Calculated properties

PET-OMat-S (machine-learned potential) run on CdZn2S2Te [P3m1], (11-20) plane strained biaxially by -1% finished: volume = 24.8 Å³/atom
optB88-vdW run on LiSr4Mg [I422], (100) plane strained biaxially by +1.5% finished: density of states within about 0.2 eV of the Fermi level = 1.028 states/eV per atom
DFT-PBE run on La2Au4AgAl [R-3m] finished: volume = 22.7 Å³/atom
DFT-PBEsol run on NbP [I41md], (001) plane strained biaxially by -3% finished: lattice constant a = 3.220 Å, lattice constant c = 11.66 Å, density = 6.811 g/cm³, mean distance to the nearest neighbour = 2.486 Å, shortest distance from P to its first shell of neighbours = 2.486 Å, longest distance from P to its first shell of neighbours = 2.503 Å; vs measured: unstrained NbP (β, I41md): density 6.54 g/cm³ (X-ray); unstrained NbP (β, NbAs type, I41md): a = 3.334, c = 11.378 Å
PET-OMAD-S (machine-learned potential) run on GeBiSb3S7 [P3m1] (remark: doubtful: it includes the strain energy of another functional's geometry) finished: formation energy = -0.28 eV/atom
DFT-PBEsol run on beta-quartz GeO2 (remark: doubtful) finished: hole mass (harmonic mean over directions) = 3.702 m_e
DFT-PBE run on Sr2RuSnO6 [P4/mmm] (remark: not the ground state) finished: spin polarisation near the Fermi level = -30.54 %, largest spin moment on one atom = 1.316 μB
PET-OMAD-S (machine-learned potential) run on In6GaSb7 [R3m], +0.8% biaxial strain in the (0001) plane finished: volume = 34.1 Å³/atom
MACE-MPA-0 (machine-learned potential) run on LaNi4Ga [P-6m2] finished: volume = 15.0 Å³/atom
DFT-PBEsol run on TaMo [Cmmm] finished: bulk modulus = 246 GPa
revPBE+D3(BJ) run on ordered InSe0.25S0.75 [P-3m1], 0% unlike-species pairs, P-3m1 ordering (remark: doubtful: it includes the strain energy of another functional's geometry) finished: formation energy = -0.56 eV/atom
DFT-PBEsol run on CaMoO3 [Cmcm], -4.5% (001) biaxial strain, out-of-plane dimension fixed (remark: doubtful) finished: energy relative to the unstrained cell = 65.23 meV/atom
DFT-PBE run on Tl12NFBr8 [P4/m], +4.5% shear, axes [001] and [100] finished: mean electron effective mass = 0.37 m_e
SevenNet-0 (machine-learned potential) run on YSc3InN5 [R3m], (0001) plane strained biaxially by +2.4% finished: volume = 12.8 Å³/atom
DFT-PBE run on GaAl5N6 [P31m], +2% biaxial strain in the (11-20) plane, other dimensions held finished: lowest optical phonon at the zone centre (negative if imaginary) = 199.3 cm⁻¹, mean electronic relative permittivity = 4.851, long-wavelength refractive index (mean over directions) = 2.203
r²SCAN+rVV10 run on AgCoPdSn [Pm] finished: calculated band gap = 0.00 eV
PET-MAD-S 1.6 (machine-learned potential) run on Hf3CN2 [P6322], +2.4% (0001) biaxial strain, out-of-plane dimension fixed finished: energy relative to the unstrained cell = 23.28 meV/atom, mean in-plane stress, positive in tension = 12.41 GPa
DFT (LDA) run on MnFe3 [P4/mmm] finished: density = 8.909 g/cm³, mean distance to the nearest neighbour = 2.378 Å, lattice constant a = 2.734 Å, lattice constant c = 5.546 Å, shortest distance from Fe to another atom = 2.377 Å
DFT-PBEsol run on 3C-SiC [F-43m] finished: hole mass (harmonic mean over directions) = 0.491 m_e; vs measured: hole mass 0.45 m_e (3C)
rSCAN run on Rb2PdC2 [P-3m1] finished: calculated band gap = 1.69 eV; vs measured: optical gap 2.77 eV (at the absorption edge's inflection point, at an unstated temperature, by diffuse reflectance, on a powder)
PBE+SOC run on zincblende GaN finished: mean electron effective mass = 0.16 m_e; vs measured: electron mass 0.15 m_e (zincblende, band edge)
PET-MAD-S 1.6 (machine-learned potential) run on Ca5Cl2Br8 [P4/n] (remark: without LO-TO splitting) finished: highest zone-center phonon frequency = 230 cm-1
DFT-PBEsol run on NaAgIn2S4 [C2/m], at 1 GPa finished: lattice constant a = 14.52 Å, lattice constant b = 3.747 Å, lattice constant c = 6.438 Å, density = 5.114 g/cm³, mean distance to the nearest neighbour = 2.648 Å
PET-MAD-S 1.6 (machine-learned potential) run on ordered In0.75Ga1.25NAs [P3m1] finished: lowest optical phonon at the zone centre (negative if imaginary) = 28.89 cm⁻¹
PBE+D3(BJ) run on ordered Cd0.5Zn0.5S [P3m1] finished: calculated band gap = 1.57 eV
DFT-r2SCAN run on AgAuCd2Bi2 [R3m] finished: calculated band gap = 0.00 eV
DFT-PBE run on LiF [Fm-3m] (remark: without LO-TO splitting) finished: highest zone-center phonon frequency = 273 cm-1; vs measured: highest zone-centre phonon 305.2 cm⁻¹
DFT-PBEsol run on Ga5AlN6 [Cm], (001) plane strained biaxially by -3.6% finished: volume = 10.7 Å³/atom
PBE0@PBE run on CaSnZr2O6 [P4/mmm], at 4 GPa finished: calculated band gap = 4.76 eV
PBEsol+D3 run on CaCO3 [Pnma] finished: mean electron effective mass = 1.32 m_e
DFT-PBE run on chalcopyrite LiInTe2 [I-42d], (001) plane strained biaxially by +3% finished: lattice constant a = 6.715 Å, lattice constant c = 12.33 Å, density = 4.505 g/cm³, mean distance to the nearest neighbour = 2.827 Å, shortest distance from In to its first shell of neighbours = 2.836 Å, longest distance from In to its first shell of neighbours = 2.836 Å; vs measured: unstrained LiInTe2 (chalcopyrite, I-42d): a = 6.418, c = 12.498 Å; unstrained LiInTe2 (tetragonal, I-42d): density 4.87 g/cm³
DFT (LDA) run on ordered Mg0.5Zn0.5S0.25Se0.25Te0.5 [P4mm] finished: density of states within about 0.2 eV of the Fermi level = 0.144 states/eV per atom